Experimentally, SiO2 (P42/mnm) has an optical gap of 8.75 eV (single crystal, 290 K, optical absorption threshold). According to r2SCANh, α-cristobalite silicon dioxide (space group No. 92) has a calculated direct gap Eg,dir of 7.117 eV.
At the optB86b-vdW level, TiSHCl (space group R3m) shows a calculated energy gap of 1.2 eV.
Experimentally, PuSb (Fm-3m) has a saturation moment per atom of 0.34 μB (single crystal, 5 K, SQUID magnetization). At the LDA (VWN) level, rocksalt plutonium monoantimonide shows a net spin moment of 2.5 μ_B/atom.
At the HSE level, monoclinic ruthenium(III) iodide (RuI₃) (space group No. 12) shows a net spin moment of 0.2 μ_B/atom.
Experiment gives Al2Cu (I4/mcm) a formation enthalpy of -40.2 kJ/mol (θ). According to PBEsol+D3(BJ), theta-Al₂Cu (space group No. 140) (remark: doubtful: it includes the strain energy of another functional's geometry) has a formation energy per atom of -0.2 eV/atom.
At the rev-vdW-DF2 level, In2Ga2SSe3 (space group Pm) (-2.4% biaxial strain in the (001) plane) shows a hole conductivity effective mass (directional harmonic mean) of 0.254 m_0, an E_strained − E_unstrained of 9.083 meV atom⁻¹ and an average of the two in-plane principal stresses (tension taken as positive) of -2.304 GPa.
At the WC level, CaZn2O3 (space group I-4m2) shows a calculated direct gap Eg,dir of 1.461 eV.
According to SevenNet-l3i5 (machine-learned potential), chalcopyrite AgAlSe2 (space group I-42d) (+1% biaxial strain in the (001) plane) has an E_strained − E_unstrained of 0.741 meV atom⁻¹ and an average of the two in-plane principal stresses (tension taken as positive) of 0.468 GPa.